Compound & Symmetry & Case & Theory & Remark & Result & experimental value \\
\hline
CaBi2O6 & P-31m & +1% biaxial strain in the (0001) plane, other dimensions held & BLYP+D3(BJ) & doubtful: it relaxed to a cell whose proportions differ from the given one's by over 8% & minimum optical phonon frequency ω$_{min}$ at the Γ point (imaginary modes negative) 52.47 cm⁻¹ & - \\
RbTlCuAuI4 & C2 & +1% uniaxial strain along [100], other dimensions held & TASK & - & calculated band gap 3.1 eV & - \\
tetragonal Al$_2$BAs$_3$ & No. 119 & ε$_{biax}$ = -0.75% in the (001) plane & HSE06 & - & calculated lowest direct bandgap 1.679 eV & - \\
triclinic NaHHfF$_6$ & No. 1 & - & PBEsol & doubtful & unit-cell parameter a 4.942 Å & - \\
Cu3SbSe4 & I-42m & - & PET-OMat-S (machine-learned potential) & - & atomic volume 23 A^3/atom & volume 22.59 Å³/atom (diffraction) \\
VW2MoSi8 & P4/mmm & - & PBEsol & - & E$_{form}$ -0.5 eV/atom & - \\
hexagonal lanthanum sulfofluoride (LaSF) & No. 194 & - & r2SCAN & - & E$_{form}$ -3.5 eV/atom & - \\
tetragonal Mn$_3$FeRh$_2$ & No. 123 & - & OFR2 & - & net magnetization 1.9 μB per atom & - \\
SiSn & P63mc & - & MS1 & - & atomic volume 27 A^3/atom & - \\
orthorhombic titanium trisulphide (TiS$_3$) & No. 63 & ε$_{biax}$ = +0.75% in the (010) plane & rVV10 & - & strain energy 0.976 meV per atom; average in-plane stress (tensile positive) 1.063 GPa & - \\
orthorhombic RbH$_2$I & No. 59 & - & r²SCAN+D3(BJ) & - & electron effective mass 0.48 m_0 & - \\
monoclinic HfNbSi$_4$C$_6$ & No. 8 & - & PET-MAD-S 1.6 (machine-learned potential) & - & arithmetic mean of the Voigt and Reuss shear moduli 93.23 GPa; aggregate Young's modulus Y (VRH) 240.0 GPa; Voigt-Reuss-Hill Poisson ratio ν$_{VRH}$ 0.287; polycrystalline longitudinal sound velocity 7.618 km/s; speed of sound (shear waves, polycrystal) 4.164 km/s; Debye temperature from elastic constants 608.4 K & - \\
orthorhombic RbNaAu$_2$SeS & No. 38 & - & PBE0 & - & calculated band gap 3.1 eV & - \\
orthorhombic BaAuSn & No. 44 & - & rev-vdW-DF2 & - & calculated band gap 0.0 eV & - \\
enargite Cu$_3$AsS$_4$ & - & - & rev-vdW-DF2 & - & density of states within about 0.4 eV of the Fermi energy 0.197 states/eV per atom & - \\
Be2PN3 & Cmc21 & +0.75% uniaxial strain along [001] & MACE-MPA-0 (machine-learned potential) & - & atomic volume 8 A^3/atom & - \\
MgZnS2 & P3m1 & +2% uniaxial strain along [1-100] & PBEsol+U & - & strain energy 1.656 meV per atom; stress along the uniaxial loading direction (positive for tension) 1.376 GPa & - \\
N & P63/mmc & at 0.5 GPa & rev-vdW-DF2 & - & minimum optical phonon frequency ω$_{min}$ at the Γ point (imaginary modes negative) -54.27 cm⁻¹ & - \\
half-Heusler HfPdSn & F-43m & at 1 GPa & BEEF-vdW & - & calculated band gap 0.4 eV & - \\
trigonal Ni$_8$Li$_3$Cu & No. 164 & - & PBEsol+DMFT & - & max. long-lived d moment (PM state) 0.288 Bohr magnetons; instantaneous d-shell moment (maximum over sites) 1.011 Bohr magnetons; mass enhancement factor 2.206 & - \\
orthorhombic Y$_2$ZrScP$_2$ & No. 71 & ε$_{biax}$ = -1.6% in the (001) plane & PET-OMAD-S (machine-learned potential) & - & minimum optical phonon frequency ω$_{min}$ at the Γ point (imaginary modes negative) 129.1 cm⁻¹ & - \\
tetragonal LaScGa$_2$ & No. 123 & - & PBEsol & without LO-TO splitting & ω$_{max}$(Γ) 201 cm⁻¹ & - \\
monoclinic InGaSeS & No. 6 & - & r2SCAN & - & E$_{form}$ -0.6 eV/atom & - \\
monoclinic YScCu$_2$Te$_4$ & No. 10 & - & r²SCAN+D3(BJ)-ATM & - & E$_{form}$ -1.0 eV/atom & - \\